TaRh2Al5 (Cm, no. 8); HSE; D(E) averaged from about 0.2 eV below to about 0.2 eV above EF 0.237 states/eV per atom
L12 FePt3 (Pm-3m, no. 221), +1.6% uniaxial strain along [111]; GGA-PBEsol (remark: not the ground state); D(E) averaged from about 0.2 eV below to about 0.2 eV above EF 1.187 states/eV per atom; mean Fermi speed 3.026 10⁵ m/s; spin polarization near the Fermi level -42.96 %; highest spin magnetic moment among all atomic sites 3.207 μB; E_strained − E_unstrained 3.438 meV/atom; uniaxial stress (tension positive) 4.867 GPa [measured: unstrained FePt3 (Pm-3m): ordered moment = 3.3 μB (for Fe, neutron diffraction)]
NaC (P-6m2, no. 187); LAK; D(E) averaged from about 0.2 eV below to about 0.2 eV above EF 0.652 states/eV per atom; mean Fermi speed 5.059 10⁵ m/s
Co2AgAl3 (P3m1); TPSS (remark: doubtful: the run may have ended in a false, metastable or unconverged electronic or spin state); D(E) averaged from about 0.2 eV below to about 0.2 eV above EF 1.119 states/eV per atom; spin polarization near the Fermi level -3.93 %; highest spin magnetic moment among all atomic sites 1.135 μB
PbPdBN (P4/nmm); r²SCAN; D(E) averaged from about 0.2 eV below to about 0.2 eV above EF 0.150 states/eV per atom
Rh5Pd (P-3m1, no. 164); WC; D(E) averaged from about 0.2 eV below to about 0.2 eV above EF 1.461 states/eV per atom
AuSnBi (I4mm), on the lattice of AgSnBi; rVV10 (remark: doubtful); D(E) averaged from about 0.2 eV below to about 0.2 eV above EF 0.495 states/eV per atom; mean Fermi speed 7.637 10⁵ m/s
TaAg6Sb (P4/mmm); HSE (remark: doubtful: it relaxed to a cell whose proportions differ from the given one's by over 8%); D(E) averaged from about 0.2 eV below to about 0.2 eV above EF 0.394 states/eV per atom; GH 17.79 GPa; Hill-averaged Young's modulus 50.41 GPa; elastic tensor component C11 130.5 GPa; elastic tensor component C12 77.10 GPa; elastic tensor component C13 98.75 GPa
TiMoCo3Pt3 (P-4m2, no. 115), -2.25% biaxial strain in the (001) plane, other dimensions held; r²SCAN; D(E) averaged from about 0.2 eV below to about 0.2 eV above EF 0.632 states/eV per atom; spin polarization near the Fermi level -31.05 %; highest spin magnetic moment among all atomic sites 1.716 μB
NiSi (P4/mmm); r²SCAN; D(E) averaged from about 0.2 eV below to about 0.2 eV above EF 0.372 states/eV per atom; mean Fermi speed 4.885 10⁵ m/s; GH 28.27 GPa; Hill-averaged Young's modulus 81.02 GPa; elastic tensor component C11 287.6 GPa; elastic tensor component C12 140.3 GPa [measured: NiSi (Pnma): Young's modulus = 132 GPa (average in polycrystalline thin film)]
Au2In (C2/m); r2SCAN-L; D(E) averaged from about 0.2 eV below to about 0.2 eV above EF 0.285 states/eV per atom
CuInSn2O6 (R3, no. 146), -4.5% uniaxial strain along [0001]; LDA+U; D(E) averaged from about 0.2 eV below to about 0.2 eV above EF 0.443 states/eV per atom
Mg2Au2Ga (Immm, no. 71); DFT-LDA; D(E) averaged from about 0.2 eV below to about 0.2 eV above EF 0.263 states/eV per atom
RuCo2GeSi2 (Amm2, no. 38), +2% uniaxial strain along [001]; HSE; D(E) averaged from about 0.2 eV below to about 0.2 eV above EF 0.195 states/eV per atom; spin polarization near the Fermi level 18.06 %; highest spin magnetic moment among all atomic sites 1.248 μB
TiMo2TaSi4 (Pmm2, no. 25), -2.4% biaxial strain in the (100) plane; AM05 (remark: doubtful); D(E) averaged from about 0.2 eV below to about 0.2 eV above EF 0.464 states/eV per atom
RhCu (Pm-3m, no. 221); GGA-PBEsol; D(E) averaged from about 0.2 eV below to about 0.2 eV above EF 1.397 states/eV per atom; mean Fermi speed 3.138 10⁵ m/s; spin polarization near the Fermi level -17.88 %; GH 50.14 GPa; Hill-averaged Young's modulus 139.7 GPa; elastic tensor component C11 223.6 GPa
HfZrTaSe6 (Cm, no. 8); r2SCAN+D3(BJ); D(E) averaged from about 0.2 eV below to about 0.2 eV above EF 0.321 states/eV per atom; GH 26.55 GPa; Hill-averaged Young's modulus 64.39 GPa; Poisson's ratio (Voigt–Reuss–Hill average) 0.213
CrOs3 (Pmmn, no. 59); HSE; D(E) averaged from about 0.2 eV below to about 0.2 eV above EF 0.598 states/eV per atom
Ti3MoC3N (R3m, no. 160), -0.75% biaxial strain in the (10-10) plane; r²SCAN; D(E) averaged from about 0.2 eV below to about 0.2 eV above EF 0.360 states/eV per atom; E_strained − E_unstrained 2.261 meV/atom; mean in-plane stress (negative in compression) -4.881 GPa
CoIr3 (I4/mmm), on the lattice of CoPt3; GGA-PBEsol; D(E) averaged from about 0.2 eV below to about 0.2 eV above EF 1.252 states/eV per atom; mean Fermi speed 4.017 10⁵ m/s; spin polarization near the Fermi level -3.91 %; highest spin magnetic moment among all atomic sites 1.464 μB; orbital part of the moment on the most strongly magnetic element 0.024 μB
LaIrCoSi2 (I-4m2, no. 119); SCAN; D(E) averaged from about 0.2 eV below to about 0.2 eV above EF 0.350 states/eV per atom
LaPtGe2Si (I4mm, no. 107); AM05; D(E) averaged from about 0.2 eV below to about 0.2 eV above EF 0.270 states/eV per atom
Ca3Zn2As4 (C2/m); GGA-PBEsol; D(E) averaged from about 0.2 eV below to about 0.2 eV above EF 0.142 states/eV per atom; GH 34.82 GPa; Hill-averaged Young's modulus 86.57 GPa; Poisson's ratio (Voigt–Reuss–Hill average) 0.243; vL (polycrystal) 4.657 km s⁻¹; vt (polycrystal) 2.714 km s⁻¹
YCr2Si2 (I4/mmm, no. 139); LDA (VWN); D(E) averaged from about 0.2 eV below to about 0.2 eV above EF 0.475 states/eV per atom; highest spin magnetic moment among all atomic sites 1.536 μB